According to HSE06, a neutral Pb monovacancy (V_Pb) (next to 5 Se and 1 Te) in triclinic ordered PbSn4Se2.5Te2.5 [P1] (40-atom host supercell) has a calculated widest gap near the Fermi level of 0.350 eV and a calculated gap between filled and empty levels of 0.000 eV. At the HSE06 level, trigonal AlIn5P2As4 [P3m1] shows a calculated widest gap near the Fermi level of 0.871 eV and a calculated gap between filled and empty levels of 0.871 eV. At the HSE06 level, a substitutional Pb impurity at the Na site (Pb_Na) in rhombohedral Au3Na2KAs2 [R-3m] (on 1 of 8 sublattice sites) shows a calculated widest gap near the Fermi level of 0.315 eV and a calculated gap between filled and empty levels of 0.000 eV. At the r2SCAN+rVV10 level, a substitutional Ni impurity at the Ga site (Ni_Ga) in hexagonal GaN (on 1 of 18 sublattice sites) shows a calculated widest gap near the Fermi level of 1.115 eV and a calculated gap between filled and empty levels of 1.115 eV. Experiment gives undoped GaN (2H, P63mc) a band gap of 3.39 eV (300 K). At the AK13 level, wolframite-type NbInO4 shows a calculated widest gap near the Fermi level of 3.770 eV and a calculated gap between filled and empty levels of 3.770 eV. According to M05-2X, Cu substituting for Ga (6-fold site) in Ca2Ga2O5 [Ima2] (1 in 8) has a calculated widest gap near the Fermi level of 5.920 eV and a calculated gap between filled and empty levels of 5.920 eV. According to TM, a neutral Hg monovacancy (V_Hg) in β-HgAg2I4 (35-atom host supercell) has a calculated widest gap near the Fermi level of 1.386 eV and a calculated gap between filled and empty levels of 0.000 eV. Measurements on HgAg2I4 (I-4) find a band gap of 2.45 eV (nanostructure, diffuse reflectance). According to r2SCAN50, hexagonal ZnCd2S3 [P63mc] has a calculated widest gap near the Fermi level of 4.976 eV and a calculated gap between filled and empty levels of 4.976 eV. At the HSE06 level, a neutral At monovacancy (V_At) in rhombohedral Ca2SbAt [R-3m] (28-atom host supercell) shows a calculated widest gap near the Fermi level of 0.624 eV, a calculated gap between filled and empty levels of 0.426 eV, a net spin moment of the cell of 1 μB and a largest spin moment on one atom of 0.012 μB. According to HSE06, a substitutional Al impurity at the B site (Al_B) (3-fold site) in alpha-LaB3O6 (on 1 of 12 sublattice sites) has a calculated widest gap near the Fermi level of 7.253 eV and a calculated gap between filled and empty levels of 7.253 eV. According to HSE06, In substituting for Sn in Cd2HfSnO6 [R3] (1 in 4) has a calculated widest gap near the Fermi level of 3.408 eV, a calculated gap between filled and empty levels of 0.000 eV, a net spin moment of the cell of 1 μB and a largest spin moment on one atom of 0.099 μB. According to r2SCAN, a substitutional B impurity at the Ga site (B_Ga) in triclinic Al3Ga2InP6 [P1] (on 1 of 6 sublattice sites) has a calculated widest gap near the Fermi level of 1.845 eV and a calculated gap between filled and empty levels of 1.845 eV.